| crystal | space group | case | functional | remark | result | experiment |
|---|---|---|---|---|---|---|
| tetragonal Ti2NbGe2 | P4/mbm, no. 127 | - | HSE06 | - | V/N 16.0 Å³ per atom | - |
| orthorhombic NdSe3 | Cmcm, no. 63 | lattice fixed to that of NdTe3 | HSE06+D3(BJ) | - | net magnetic moment μ 0.66 μB per atom | - |
| monoclinic C6H3F3 | C2/c, no. 15 | - | LDA | - | calculated bandgap energy 4.33 eV | - |
| trigonal Ba6NiAu | P-31c, no. 163 | lattice fixed to that of Ba6NiCu | PBEsol | - | bulk modulus B 15 GPa | - |
| monoclinic LiAg3Cd2Ge2S4Se4 | C2, no. 5 | - | HSE06 | - | average distance from the Li site to its 4 nearest neighbors 2.505 Å | - |
| AcLaTl2Te3Se | C2/m | -0.5% biaxial strain in the (001) plane | HSE06 | - | effective mass of electrons 0.64 m_0 | - |
| cubic Fe13Ge3 | Pm-3m, no. 221 | -0.75% uniaxial deformation along [110] | CHGNet 0.3.0 (machine-learned potential) | - | E_strain -0.529 meV per atom; σ (uniaxial, tension positive) 0.882 GPa | - |
| vysotskite (palladium(II) sulfide) | - | +1.2% uniaxial deformation along [100] | HSE06 | - | calculated minimum vertical band gap 1.081 eV; E_strain 0.842 meV per atom; σ (uniaxial, tension positive) 1.379 GPa | unstrained PdS (P42/m): optical gap = 1.6 eV (at an unstated temperature) |
| VP | I41md | - | optB86b-vdW | - | calculated bandgap energy 0.00 eV | - |
| Cu2HgSiS4 | I-42m | at 6 GPa | OFR2 | - | effective mass of electrons 0.17 m_0 | - |
| monoclinic Sr3CaMg4O8 | Pm, no. 6 | - | r2SCAN | - | hole effective mass m_h* harmonically averaged over directions 1.219 m_0 | - |
| trigonal Sn6Ge5C | P3m1, no. 156 | - | HSE06 | - | near-Fermi-level density of states (DOS, window half-width ≈ 0.4 eV) 0.178 states/eV per atom | - |
| tetragonal KCuIn2Se4 | I-42m, no. 121 | - | MACE-MPA-0 (machine-learned potential) | - | formation energy from the elements -0.57 eV per atom | - |
| tetragonal MnNi5Al | P4/mmm, no. 123 | - | LDA | not the ground state; doubtful: it includes the strain energy of another functional's geometry | formation energy from the elements -0.02 eV per atom | - |
| cubic NaBa4Ta3O12 | Im-3m, no. 229 | - | r²SCAN+rVV10 | doubtful | hole effective mass m_h* harmonically averaged over directions 3.465 m_0 | - |
| rhombohedral Zr5In2N3 | R-3m, no. 166 | - | PBEsol | - | V/N 16.0 Å³ per atom | - |
| monoclinic La4TaAs2Te | P2/m, no. 10 | - | HSE12 | doubtful: the run may have ended in a false, metastable or unconverged electronic or spin state | near-Fermi-level density of states (DOS, window half-width ≈ 0.2 eV) 0.647 states/eV per atom | - |
| tetragonal Zn7InN2 | P4/mmm, no. 123 | - | PBEsol | - | V/N 14.1 Å³ per atom | - |
| orthorhombic Sc4BiSe3 | Pmmm, no. 47 | - | HSEsol | - | calculated bandgap energy 0.00 eV | - |
| tetragonal K2TaAlO6 | P4/mmm, no. 123 | P4/mmm ordering, 67% unlike pairs | PBEsol | - | V/N 12.0 Å³ per atom | - |
| orthorhombic Nb11Ta | Cmmm, no. 65 | under an applied pressure of 6 GPa | OFR2 | - | calculated bandgap energy 0.00 eV | - |
| orthorhombic ZnSnSCl2 | Cmcm, no. 63 | +1.6% uniaxial deformation along [001] | HSE06 | - | calculated minimum vertical band gap 3.450 eV | - |
| wurtzite zinc polonide | - | - | LDA | - | Voigt–Reuss–Hill shear modulus 14.92 GPa; polycrystalline Young's modulus (Hill) 40.40 GPa; energy relative to zinc blende 10.26 meV per atom; ν_H 0.354; longitudinal wave velocity of the polycrystalline aggregate 2.989 km s⁻¹; shear sound speed (polycrystalline) 1.420 km s⁻¹ | - |
| 1T-PdSe2 | P-3m1 | started as octahedral (1T) | r²SCAN-L | doubtful: it includes the strain energy of another functional's geometry | ΔE relative to Pnnm -33.47 meV per atom | - |
| monoclinic PbSi6CGe6 | Cm, no. 8 | - | r2SCAN | - | distance from silicon to the closest atom in its first coordination shell 1.938 Å; longest Si bond length in the first coordination shell 2.442 Å | - |
| rhombohedral Ir4Mn | R-3m, no. 166 | - | MACE-MPA-0 (machine-learned potential) | not the ground state | Voigt–Reuss–Hill shear modulus 159.4 GPa; polycrystalline Young's modulus (Hill) 406.8 GPa; elastic modulus C11 544.8 GPa; elastic modulus C12 193.5 GPa; elastic modulus C13 175.4 GPa; elastic modulus C33 551.2 GPa | - |
| Sr2CdZnO2S2 | P3m1 | - | MACE-MPA-0 (machine-learned potential) | - | bulk modulus B 57 GPa | - |
| trigonal Sc2In3YN6 | P3m1, no. 156 | - | r2SCAN | - | V/N 12.6 Å³ per atom | - |
| hexagonal PtCu6Ga | P-6m2, no. 187 | - | PET-OMat-S (machine-learned potential) | - | Voigt–Reuss–Hill shear modulus 40.98 GPa; polycrystalline Young's modulus (Hill) 112.3 GPa; elastic modulus C11 201.9 GPa; elastic modulus C12 128.4 GPa; elastic modulus C13 101.1 GPa; elastic modulus C33 233.9 GPa | - |
| tetragonal CaGa2Te4 | P-42m, no. 111 | - | HSE06+BSE | - | median optical excitation energy 4.236 eV | - |
| Pt5InGe | P4/mmm | - | PET-OMAD-S (machine-learned potential) | - | formation energy from the elements -0.40 eV per atom | - |
| orthorhombic BaPbSn2O6 | Pmm2, no. 25 | biaxial ε_∥ = -3%, (010) plane | PBEsol | - | calculated bandgap energy 1.51 eV | - |